Computed values

According to r2SCAN+D3, AlB2-type UB2 has an average volume per atom of 11.0 Å³/atom. Experiment gives it a volume of 11.28 Å³/atom (diffraction).
At the revTPSS level, Br2 Hg3 Se2 (No. 12) shows a theoretical VBM–CBM gap of 1.73 eV. In the lab, it shows a band gap of 2.22 eV (direct).
At the r2SCAN0 level, bixbyite In2O3 shows a rigidity modulus μ of the isotropic aggregate of 71.2 GPa, an effective isotropic Young modulus Y of 190 GPa, a ν (polycrystalline) of 0.331, a C11 of 279 GPa, a C12 of 141 GPa and a C13 of 141 GPa. In the lab, In2O3 (phase not stated) shows a Young's modulus of 160.03 GPa (film, 298 K, crystallised by plasma bombardment at -800 V bias, on glass, 30 nm indentation depth, nanoindentation).
At the SCAN level, Nb5Si3 (I4/mcm) shows an average volume per atom of 16.0 Å³/atom. Measurements on Nb5Si3 (I4/mcm) find a volume of 16.03 Å³/atom (diffraction).
According to RPBE, Ca4GdO(BO3)3 (Cm) has a theoretical min. direct gap of 3.09 eV.
According to revPBE+D3, Ho-211 (BaHo2CuO5) has a unit cell dimension a of 12.119 Å, a unit-cell parameter b of 5.646 Å and a c of 7.120 Å. Experimentally, it has a = 12.182, b = 5.663, c = 7.134 Å (diffraction, on the paper's own axes).
According to BEEF-vdW, with its ensemble's spread, Pd2ZrSn (Fm-3m) has an E_form of -0.70 eV atom⁻¹.
According to revTPSS, perovskite YTiO3 (Pnma) has a unit cell dimension a of 5.720 Å, a unit-cell parameter b of 7.598 Å and a c of 5.300 Å. Experimentally, it has a = 5.689, b = 7.609, c = 5.335 Å (293 K, diffraction, on the paper's own axes).